Computed values

AgVO2(IO3)2 in Pccn, #56 was studied in r2SCAN+rVV10, where its V/N equals 13.4 Å^3/atom.
Cr3B4 in Immm, #71 was studied in PBEsol, where its V/N equals 7.8 Å^3/atom. In experiments on it, the volume is 8.20 Å³/atom (diffraction).
rock salt praseodymium arsenide was studied in HSEsol, where its V/N equals 27.3 Å^3/atom. Measurements on it find a volume of 26.96 Å³/atom (diffraction).
Within optB86b-vdW, tellurantimony (antimony telluride) is found to have a V/N of 32.6 Å^3/atom. In experiments on it, the volume is 31.24 Å³/atom (diffraction).
Within LAK, half-Heusler zirconium nickel tin is found to have a V/N of 20.0 Å^3/atom. In the lab, it shows a volume of 18.91 Å³/atom (diffraction).
cadmium chloride (CdCl2) in R-3m, #166 was studied in SCAN, where its V/N equals 25.8 Å^3/atom. In the lab, it shows a volume of 24.94 Å³/atom (diffraction).
ThMn12-type titanium beryllide was studied in revTPSS, where its V/N equals 8.5 Å^3/atom.
Within revPBE+D3, rutile-type cobalt(II) fluoride (remark: D3 may have made this false) is found to have a V/N of 12.0 Å^3/atom. When CoF2 (P42/mnm) is measured, the volume is 11.68 Å³/atom (diffraction).
B2 HfRu was studied in HSE06+D3, where its V/N equals 16.2 Å^3/atom. In the lab, it shows a volume of 16.77 Å³/atom (diffraction).
Within r2SCAN+rVV10, Nb5Ga3 in I4/mcm is found to have a V/N of 16.7 Å^3/atom. Experimentally, it has a volume of 16.78 Å³/atom (diffraction).
thulium nickel borocarbide (TmNi2B2C) in I4/mmm, #139 was studied in PBEsol, where its V/N equals 10.3 Å^3/atom.
Within r2SCANh, Bi12TiO20 in I23, #197 is found to have a V/N of 16.1 Å^3/atom. In the lab, Bi12TiO20 (I23) shows a volume of 16.09 Å³/atom (293 K, diffraction).
Within optB86b-vdW, CdCl2-type nickel iodide is found to have a V/N of 28.1 Å^3/atom.
skutterudite CeFe4P12 was studied in vdW-DF2, where its V/N equals 15.4 Å^3/atom.
Ag2GeS3 in Cmc21, #36 was studied in r2SCAN-L, where its V/N equals 22.6 Å^3/atom. Measurements on Ag2GeS3 (Cmc21) find a volume of 22.06 Å³/atom (diffraction).
trimanganese silicide (Mn3Si) in Fm-3m, #225 was studied in r2SCANh, where its V/N equals 13.9 Å^3/atom. As measured, it has a volume of 11.71 Å³/atom (diffraction).
Within optB86b-vdW, Na3MoO4Cl in P4/nmm is found to have a V/N of 16.6 Å^3/atom. In experiments on it, the volume is 16.66 Å³/atom (296 K, diffraction).
Within OFR2, chrome carbide (Cr3C2) in Pnma, #62 is found to have a V/N of 8.6 Å^3/atom. In experiments on it, the volume is 8.98 Å³/atom (diffraction).
D022 TaAl3 in I4/mmm was studied in rVV10, where its V/N equals 16.0 Å^3/atom. Experiment gives TaAl3 (I4/mmm) a volume of 15.75 Å³/atom (293 K, diffraction).
Within r2SCAN, potassium ferrite (KFeO2) in Pbca, #61 is found to have a V/N of 15.4 Å^3/atom. Measurements on it find a volume of 15.55 Å³/atom (diffraction).
Within BEEF-vdW, cubic barium zirconate in Pm-3m, #221 is found to have a V/N of 15.2 Å^3/atom. Measurements on BaZrO3 (Pm-3m) find a volume of 14.73 Å³/atom (diffraction).
Within PBE+U, CeMoO4Cl in Pc, #7 is found to have a V/N of 16.2 Å^3/atom. Experimentally, it has a volume of 15.71 Å³/atom (297 K, diffraction).
Within rVV10, NaYTe4O10 in P42/nbc, #133 is found to have a V/N of 17.3 Å^3/atom. Experiment gives it a volume of 16.82 Å³/atom (298 K, diffraction).
Be2(BO3)(OH) in Pbca was studied in r2SCAN+rVV10, where its V/N equals 8.1 Å^3/atom. Experiment gives it a volume of 8.26 Å³/atom (diffraction).